First-principles data

When Mg₂Sr₃BaAs₄ in Cm, monoclinic (-0.75% [001] uniaxial strain) is calculated with DFT-r2SCAN, the cell parameter a is 16.76 Å, the lattice constant b is 4.474 Å, the lattice parameter c is 7.951 Å, the density is 4.169 g/cm^3, the average nearest-neighbor distance ⟨dNN⟩ is 2.867 Å and the smallest first-neighbour distance of barium is 3.156 Å. We ran DFT-r2SCAN on TiNbNi2Zn2 in P-3m1 (+1% uniaxial strain along [1-100]) and found that its cell parameter a is 4.282 Å, its lattice parameter c is 5.105 Å, its density is 8.021 g/cm^3, its average nearest-neighbor distance ⟨dNN⟩ is 2.489 Å, its smallest first-neighbour distance of titanium is 2.553 Å and its maximum first-shell Ti–neighbour separation r_max is 2.807 Å. When InAgSc₂ in P4/mmm, tetragonal (pressurized to 1 GPa) is calculated with DFT-r2SCAN, the cell parameter a is 3.402 Å, the lattice parameter c is 7.232 Å, the density is 6.200 g/cm^3, the average nearest-neighbor distance ⟨dNN⟩ is 2.978 Å and the mean bond length between the Ag site and its 8 nearest neighbours is 2.946 Å. We ran r²SCAN+rVV10 on CdTlFBr₂ in P2₁/m, monoclinic (biaxial ε∥ = +1%, (001) plane) and found that its cell parameter a is 8.009 Å, its lattice constant b is 4.081 Å, its density is 6.108 g/cm^3, its average nearest-neighbor distance ⟨dNN⟩ is 2.511 Å, its smallest first-neighbour distance of bromine is 2.724 Å and its maximum first-shell Br–neighbour separation r_max is 2.843 Å. We ran DFT-HSE06 on cubic perovskite SrSiO₃ and found that its cell parameter a is 3.649 Å, its density is 5.595 g/cm^3 and its average nearest-neighbor distance ⟨dNN⟩ is 1.976 Å. When SrSiO3 (monoclinic, C2/c) is measured, the density is 3.65 g/cm³. We ran DFT-r2SCAN on GaPt₂Hf in P6₃/mmc, hexagonal (biaxial ε∥ = +1.5%, (112̄0) plane) and found that its cell parameter a is 4.304 Å, its lattice parameter c is 8.735 Å, its density is 15.36 g/cm^3, its average nearest-neighbor distance ⟨dNN⟩ is 2.637 Å, its smallest first-neighbour distance of hafnium is 2.831 Å and its maximum first-shell Hf–neighbour separation r_max is 3.338 Å. We ran DFT-HSE06 on GaIn₂ScN₄ in Pmm2, orthorhombic and found that its cell parameter a is 3.178 Å, its lattice constant b is 4.541 Å, its lattice parameter c is 6.351 Å, its density is 7.254 g/cm^3 and its average nearest-neighbor distance ⟨dNN⟩ is 2.197 Å. We ran DFT-r2SCAN on ZrSiC2 in P3m1 (at 7.5 GPa) and found that its cell parameter a is 3.330 Å, its lattice parameter c is 5.338 Å, its density is 4.643 g/cm^3, its average nearest-neighbor distance ⟨dNN⟩ is 1.930 Å, its smallest first-neighbour distance of silicon is 1.832 Å and its maximum first-shell Si–neighbour separation r_max is 1.983 Å. When AgCd₂Fe in P4/mmm, tetragonal (biaxial ε∥ = +3%, (001) plane) is calculated with DFT-PBEsol, the cell parameter a is 2.953 Å, the lattice parameter c is 7.710 Å, the density is 9.593 g/cm^3, the average nearest-neighbor distance ⟨dNN⟩ is 2.804 Å, the smallest first-neighbour distance of silver is 2.920 Å and the maximum first-shell Ag–neighbour separation r_max is 2.953 Å. When AlGaSSe₂ in Cc, monoclinic is calculated with DFT-r2SCAN, the cell parameter a is 6.611 Å, the lattice constant b is 11.63 Å, the lattice parameter c is 6.660 Å, the density is 3.925 g/cm^3, the average nearest-neighbor distance ⟨dNN⟩ is 2.291 Å and the ∠(a, c) of the conventional cell is 108.6 °. We ran DFT-r2SCAN on Sn4SiGe3 in Cm and found that its cell parameter a is 16.03 Å, its lattice constant b is 4.294 Å, its lattice parameter c is 7.436 Å, its density is 5.278 g/cm^3, its average nearest-neighbor distance ⟨dNN⟩ is 2.540 Å and its ∠(a, c) of the conventional cell is 117.6 °. When Nb₄Ti in R3̄m, rhombohedral is calculated with DFT-r2SCAN, the cell parameter a is 4.706 Å, the lattice parameter c is 13.94 Å, the density is 7.815 g/cm^3 and the average nearest-neighbor distance ⟨dNN⟩ is 2.757 Å. When Ti6HfAl in P-6m2 is calculated with DFT-r2SCAN, the cell parameter a is 5.910 Å, the lattice parameter c is 4.684 Å, the density is 5.776 g/cm^3, the average nearest-neighbor distance ⟨dNN⟩ is 2.893 Å, the smallest first-neighbour distance of aluminum is 2.886 Å and the maximum first-shell Al–neighbour separation r_max is 2.955 Å. When γ-InSe (-1.5% [11̄00] uniaxial strain) is calculated with r²SCAN+D3(BJ), the cell parameter a is 3.983 Å, the lattice parameter c is 25.40 Å, the density is 5.479 g/cm^3, the average nearest-neighbor distance ⟨dNN⟩ is 2.635 Å, the smallest first-neighbour distance of indium is 2.635 Å and the maximum first-shell In–neighbour separation r_max is 2.785 Å. Measurements on unstrained InSe (rhombohedral, R3m) find a = 4 Å (X-ray diffraction) and a density of 5.59 g/cm³. We ran DFT-HSE06 on La3AuS6 in P-1 and found that its cell parameter a is 4.564 Å, its lattice constant b is 6.849 Å, its lattice parameter c is 8.544 Å, its density is 5.158 g/cm^3, its average nearest-neighbor distance ⟨dNN⟩ is 2.599 Å and its smallest first-neighbour distance of sulfur is 2.354 Å. When WOBr₃ in C2/m, monoclinic is calculated with r²SCAN+rVV10, the cell parameter a is 13.10 Å, the lattice constant b is 3.759 Å, the lattice parameter c is 11.32 Å, the density is 5.896 g/cm^3, the average nearest-neighbor distance ⟨dNN⟩ is 2.245 Å and the ∠(a, c) of the conventional cell is 117.2 °. Measurements on WOBr3 (phase not stated) find a density of 5.87 g/cm³. When InAlN₂ in P4̄m2, tetragonal is calculated with DFT-r2SCAN, the cell parameter a is 3.292 Å, the lattice parameter c is 4.719 Å, the density is 5.514 g/cm^3, the average nearest-neighbor distance ⟨dNN⟩ is 1.975 Å, the smallest first-neighbour distance of nitrogen is 1.920 Å and the maximum first-shell N–neighbour separation r_max is 2.143 Å. When SrPdF6 in Fm-3m is calculated with DFT-r2SCAN, the cell parameter a is 8.603 Å, the density is 3.213 g/cm^3, the average nearest-neighbor distance ⟨dNN⟩ is 1.969 Å, the smallest first-neighbour distance of fluorine is 1.908 Å and the maximum first-shell F–neighbour separation r_max is 1.908 Å. We ran DFT-r2SCAN on Cd₂PbRb₂Se₄ in C2/m, monoclinic and found that its cell parameter a is 16.63 Å, its lattice constant b is 4.403 Å, its lattice parameter c is 8.243 Å, its density is 5.361 g/cm^3, its average nearest-neighbor distance ⟨dNN⟩ is 2.882 Å and its ∠(a, c) of the conventional cell is 109.4 °. We ran DFT-HSE06 on MgZn3Se2Te2 in P3m1 (-2.4% biaxial strain in the (0001) plane) and found that its cell parameter a is 4.124 Å, its lattice parameter c is 14.21 Å, its density is 5.025 g/cm^3, its average nearest-neighbor distance ⟨dNN⟩ is 2.537 Å, its smallest first-neighbour distance of tellurium is 2.601 Å and its maximum first-shell Te–neighbour separation r_max is 2.787 Å. When B3As2Sb in Imm2 is calculated with DFT-r2SCAN, the cell parameter a is 3.490 Å, the lattice constant b is 10.47 Å, the lattice parameter c is 4.946 Å, the density is 5.584 g/cm^3, the average nearest-neighbor distance ⟨dNN⟩ is 2.098 Å and the avg. distance from As to its 4 NNs is 2.090 Å. When Mg₃HgSe₃Te in P3m1, trigonal (biaxial ε∥ = +1.2%, (112̄0) plane) is calculated with DFT-HSE06, the cell parameter a is 4.376 Å, the lattice parameter c is 14.16 Å, the density is 4.568 g/cm^3, the average nearest-neighbor distance ⟨dNN⟩ is 2.638 Å, the smallest first-neighbour distance of mercury is 2.680 Å and the maximum first-shell Hg–neighbour separation r_max is 2.779 Å. We ran DFT-r2SCAN on TiAs in P63/mmc (+3% uniaxial strain along [11-20]) and found that its cell parameter a is 3.651 Å, its lattice parameter c is 11.92 Å, its density is 5.823 g/cm^3, its average nearest-neighbor distance ⟨dNN⟩ is 2.557 Å, its smallest first-neighbour distance of titanium is 2.531 Å and its maximum first-shell Ti–neighbour separation r_max is 2.659 Å. Measurements on unstrained TiAs (P63/mmc) find a = 3.64, c = 12.06 Å (powder). When Rh₃V₂ in Immm, orthorhombic (pressurized to 16 GPa) is calculated with DFT-r2SCAN, the cell parameter a is 2.674 Å, the lattice constant b is 3.509 Å, the lattice parameter c is 13.64 Å, the density is 10.65 g/cm^3, the average nearest-neighbor distance ⟨dNN⟩ is 2.542 Å and the smallest first-neighbour distance of vanadium is 2.520 Å. When SnGe3STe3 in Pm is calculated with DFT-PBEsol, the cell parameter a is 4.304 Å, the lattice constant b is 8.253 Å, the lattice parameter c is 5.907 Å, the density is 5.950 g/cm^3, the average nearest-neighbor distance ⟨dNN⟩ is 2.707 Å and the ∠(a, c) of the conventional cell is 91.47 °. When ScMg₃S₄ in Cmmm, orthorhombic is calculated with DFT-r2SCAN, the cell parameter a is 7.435 Å, the lattice constant b is 10.46 Å, the lattice parameter c is 3.645 Å, the density is 2.883 g/cm^3 and the average nearest-neighbor distance ⟨dNN⟩ is 2.596 Å. When InGa2PAs2 in I-4m2 is calculated with DFT-r2SCAN, the cell parameter a is 4.046 Å, the lattice parameter c is 17.35 Å, the density is 5.089 g/cm^3 and the average nearest-neighbor distance ⟨dNN⟩ is 2.457 Å. When VRbCl₆ in R3̄, rhombohedral is calculated with DFT-r2SCAN, the cell parameter a is 9.271 Å, the lattice parameter c is 8.503 Å, the density is 2.748 g/cm^3 and the average nearest-neighbor distance ⟨dNN⟩ is 2.416 Å. When AlGaN₂ in R3̄m, rhombohedral (+0.75% [0001] uniaxial strain) is calculated with DFT-r2SCAN, the cell parameter a is 2.918 Å, the lattice parameter c is 28.87 Å, the density is 5.837 g/cm^3, the average nearest-neighbor distance ⟨dNN⟩ is 2.060 Å, the smallest first-neighbour distance of aluminum is 2.039 Å and the maximum first-shell Al–neighbour separation r_max is 2.051 Å. We ran DFT-r2SCAN on GaIn₃Sb₄ in I4̄2m, tetragonal and found that its cell parameter a is 6.453 Å, its lattice parameter c is 12.89 Å, its density is 5.574 g/cm^3 and its average nearest-neighbor distance ⟨dNN⟩ is 2.735 Å. We ran DFT-PBEsol on TiZrGe₂Si₂ in C2/m, monoclinic and found that its cell parameter a is 9.479 Å, its lattice constant b is 3.090 Å, its lattice parameter c is 7.021 Å, its density is 5.912 g/cm^3, its average nearest-neighbor distance ⟨dNN⟩ is 2.732 Å and its ∠(a, c) of the conventional cell is 111.6 °. We ran DFT-r2SCAN on Y₂SiSe in I4₁/amd, tetragonal and found that its cell parameter a is 5.810 Å, its lattice parameter c is 11.71 Å, its density is 4.787 g/cm^3 and its average nearest-neighbor distance ⟨dNN⟩ is 2.875 Å.